In experiments on unstrained GaN (2H, P63mc), the band gap is 3.4 eV. RPBE predicts that NaCl-type gallium nitride (uniaxial strain ∥ [111]: +0.8%) has a theoretical direct band gap of 2.342 eV.
optB88-vdW predicts that Ge5Si3 (Cm, #8) ((001) in-plane biaxial strain of +2%) (remark: doubtful: the gap is so narrow that the bands may be crossed or inverted) has a theoretical direct band gap of 0.083 eV.
HSE06@PBE predicts that TlNaBa2I6 (P4/mmm) has a theoretical direct band gap of 3.446 eV.
HSE06 gives Na6SbBi (P-6m2, #187) a theoretical direct band gap of 0.474 eV.
Measurements on AlN (F-43m) find a smallest direct gap of 5.93 eV (film, spectroscopic ellipsometry). GW (G0W0 from PBE) gives cubic aluminum nitride (F-43m, #216) ((111) in-plane biaxial strain of -1%) a theoretical direct band gap of 5.680 eV.
PBE gives Hf3ZrS8 (P2/m, #10) a theoretical direct band gap of 0.820 eV.
HSE06@PBE gives Ba2HfZrO6 (P4/mmm, #123) a theoretical direct band gap of 5.383 eV.
PBE predicts that a nanosheet of ZrTiS6 (biaxially strained in plane by +1.5%) has a theoretical direct band gap of 0.707 eV.
optB88-vdW gives Tl2Ge2Br3I3 (Cm) a theoretical direct band gap of 0.678 eV.
In experiments on unstrained TiO2 (anatase, I41/amd), the smallest direct gap is 3.5 eV. PBE+rVV10L predicts that titanium dioxide (TiO2) (Fm-3m, #225) (cell parameters taken from HfO2) has a theoretical direct band gap of 1.474 eV.
HSE06 gives Y3Sc4InN8 (Pmmm, #47) a theoretical direct band gap of 1.244 eV.
HSE03 predicts that ScPb2TaO6 (Pmm2, #25) ((001) in-plane biaxial strain of +2%) has a theoretical direct band gap of 3.466 eV.
GLLB-SC gives TiGeO4 (Cmmm) (+0.8% biaxial strain in the (001) plane) a theoretical direct band gap of 3.074 eV.
HSE06@PBE gives Ge3Sn2SiN8 (Pm, #6) (uniaxial strain ∥ [100]: +2%) a theoretical direct band gap of 2.735 eV.
In experiments on LuVO4 (I41/amd), the band gap is 3.79 eV (normal-incidence reflectance maximum). PBE0 gives zircon-type lutetium orthovanadate a theoretical direct band gap of 5.206 eV.
r²SCANh predicts that TiZr2O6 (Immm) (at 6 GPa) has a theoretical direct band gap of 3.077 eV.
Measurements on MgZn2O3 (alloy, P63mc) find a band gap of 3.99 eV (film, optical transmission). HSE06@PBE gives MgZn2O3 (P3m1, #156) ((0001) in-plane biaxial strain of -1.5%) a theoretical direct band gap of 2.974 eV.
PBE gives Mg2TiGeO6 (R3, #146) (cell parameters taken from Mg2SnGeO6) a theoretical direct band gap of 2.958 eV.
LDA predicts that Cd2ZnS3 (P3m1, #156) has a theoretical direct band gap of 0.870 eV.
PBEsol predicts that In4YSc3N8 (P3m1, #156) (biaxially strained by -3% in the (11-20) plane, cell otherwise fixed) has a theoretical direct band gap of 0.958 eV.
HSE06@PBE predicts that Cs5NaSe3 (P-62m, #189) (cell parameters taken from Rb5NaSe3) has a theoretical direct band gap of 2.193 eV.
rev-vdW-DF2 gives hafnium titanate (HfTiO4) (P-421m, #113) (under uniaxial strain of +1% in the [100] direction, other dimensions fixed) a theoretical direct band gap of 2.340 eV.
When unstrained SrTiO3 (cubic perovskite, Pm-3m) is measured, the smallest direct gap is 3.77 eV (single crystal, 300 K, spectroscopic ellipsometry). GW (G0W0 from PBEsol) gives cubic SrTiO3 (Pm-3m) (+2% uniaxial strain along [001], other dimensions held) a theoretical direct band gap of 3.577 eV.
RPBE predicts that Cd5Se2Te3 (I-4m2, #119) (+1.2% [110]/[001] shear strain) has a theoretical direct band gap of 0.703 eV.
PBEsol gives Al7P6As (R3m) a theoretical direct band gap of 2.154 eV.
mBJ gives Mg2SSe (R-3m) (+2.4% biaxial strain in the (11-20) plane) a theoretical direct band gap of 3.464 eV.
When NaBr (Fm-3m) at ambient pressure is measured, the band gap is 7.7 eV (single crystal). GW (G0W0 from LDA) predicts that rock-salt sodium bromide (Fm-3m, #225) (under 1.5 GPa pressure) has a theoretical direct band gap of 6.730 eV.
HSE06 gives bismuth scandate (BiScO3) (Pm-3m, #221) a theoretical direct band gap of 2.052 eV.
GW (G0W0 from PBEsol) predicts that KZnP (P63/mmc, #194) ((0001) in-plane biaxial strain of +2%) has a theoretical direct band gap of 1.356 eV.
HSEsol predicts that SiGe (Pmma, #51) (biaxially strained by +3% in the (010) plane, cell otherwise fixed) has a theoretical direct band gap of 0.948 eV.
PBE predicts that Rb2Mg2SbBi (P4mm, #99) (cell parameters taken from K2Mg2SbBi) has a theoretical direct band gap of 0.960 eV.
HSE06@PBE gives NaAlTe2 (I4/mcm) a theoretical direct band gap of 1.937 eV.